[LDA] TiVSi2 (space group Cmmm, No. 65), +3% uniaxial strain along [001]: DOS within ~0.2 eV of E_F = 0.638 states/eV per atom, average Fermi velocity = 3.247 10⁵ m/s, uniaxial stress σ (positive in tension) = 4.432 GPa
[PBEsol] NiCo7 (space group Pmm2, No. 25), -0.75% biaxial strain in the (001) plane: net magnetization = 1.4 μB per atom
[LAK] Al2InN3 (space group Cc, No. 9): calculated E_g^dir = 2.904 eV
[PBEsol] CdSc2Se4, sheet: mean nearest-neighbour (NN) spacing = 2.547 Å, thickness between the outermost atoms = 9.805 Å, lattice parameter along the a axis = 4.145 Å, mean bond length between the Cd site and its 6 nearest neighbours = 2.797 Å
[PBEsol] SnSi5Ge6 (space group Pmm2, No. 25), -0.5% uniaxial strain along [100]: volume = 22 Å^3/atom
[PBE] InScBN3 (space group P-3m1, No. 164) (remark: doubtful): mean high-frequency relative permittivity = 11.80, polarization-averaged long-wavelength refractive index = 3.436
[MACE-MPA-0+D3(BJ) (machine-learned potential)] PtHfSe4 (space group P2/m, No. 10), +0.8% biaxial strain in the (100) plane: energy relative to the unstrained structure = 0.827 meV/atom, average in-plane stress (tensile positive) = 0.734 GPa
[PBEsol] NbYO4 (space group P-4m2, No. 115): softest optical mode frequency at q = 0 (negative if unstable) = -193.8 cm⁻¹
[LDA] 1T-TaS2 (space group P-3m1, No. 164): DOS within ~0.2 eV of E_F = 0.459 states/eV per atom, average Fermi velocity = 5.662 10⁵ m/s, G_H = 49.92 GPa, isotropic Young's modulus in the Voigt–Reuss–Hill (VRH) scheme = 119.3 GPa, C11 = 197.6 GPa, C12 = 37.15 GPa
[LAK] Hf2SnSiO8 (space group I-4m2), -3% biaxial strain in the (001) plane: volume = 12 Å^3/atom
[GW (G0W0 from PBE)] ordered Al0.5In0.5N (space group P3m1, No. 156): calculated E_g^dir = 1.626 eV [lab value: Al0.5In0.5N (alloy, wurtzite, P63mc): optical gap 2.56 eV (film, sputtered on sapphire, degenerate n-type 10^20-10^21 cm-3, Burstein-Moss shifted)]
[SevenNet-0+D3(BJ) (machine-learned potential)] AgBF4 (space group Cmcm): volume = 14 Å^3/atom [lab value: AgBF4 (Pnma): volume 12.09 Å³/atom (diffraction)]
[GFN1-xTB (tight binding)] TiO2 (anatase), at 12 GPa: calculated E_g^dir = 1.646 eV [lab value: TiO2 (anatase, I41/amd) at ambient pressure: smallest direct gap 3.5 eV]
[PBE] Mg4SiGe (space group P4/mmm), +1.5% uniaxial strain along [100]: length of lattice vector c = 6.366 Å, volumetric mass density = 2.499 g cm⁻³, mean nearest-neighbour (NN) spacing = 2.761 Å, shortest bond length from Ge to its first coordination sphere = 2.765 Å, longest center-to-vertex distance in the Ge coordination polyhedron = 2.793 Å, mean ε_trans = -0.245 %
[PBE] RbCs5Br6 (space group P2/m, No. 10): electron effective mass m* = 0.33 m0
[PBEsol] FeLiP (space group P4/nmm, No. 129): softest optical mode frequency at q = 0 (negative if unstable) = 248.6 cm⁻¹
[r²SCAN+rVV10] ordered SnS1.5Se0.5 (space group P3m1, No. 156), on the lattice of W2S3Se: DOS within ~0.2 eV of E_F = 0.431 states/eV per atom
[r2SCAN] Nb2RbO5 (space group Cmmm, No. 65): lattice parameter along the a axis = 4.145 Å, b = 12.52 Å, length of lattice vector c = 3.933 Å, volumetric mass density = 5.716 g cm⁻³, mean nearest-neighbour (NN) spacing = 2.109 Å, shortest bond length from Nb to its first coordination sphere = 1.966 Å
[HSE06@PBE] Zn3Cd3S5Se (space group P3m1, No. 156), +3% uniaxial strain along [11-20]: calculated E_g^dir = 2.130 eV
[HSE06@PBE] NbInBa2O6 (space group Amm2, No. 38): calculated E_g^dir = 4.710 eV
[r2SCAN] SnAl2MgO6 (space group R32, No. 155): electron effective mass m* = 0.36 m0
[PBEsol] Pb2SbNbO6 (space group Amm2, No. 38), +1.6% biaxial strain in the (001) plane: volume = 16 Å^3/atom
[LDA] ordered Sn0.125Ge0.125Si0.75 (space group Cm, No. 8), Cm order with 50% unlike pairs: volume = 21 Å^3/atom
[PBEsol] GeSe, sheet, -1% biaxial strain in its plane: calculated E_g^dir = 0.786 eV